Calculated properties

| Formula | Space group | Case | Theory | Average volume per atom [Å³ per atom] | observed |
|---|---|---|---|---|---|
| W4S5Se3 | Pm | - | GFN1-xTB (tight binding) | 18 | - |
| α-KHF2 | I4/mcm | +1.5% strain applied along the [110] axis | LDA | 12 | unstrained KHF2 (I4/mcm): volume 13.68 Å³/atom (diffraction) |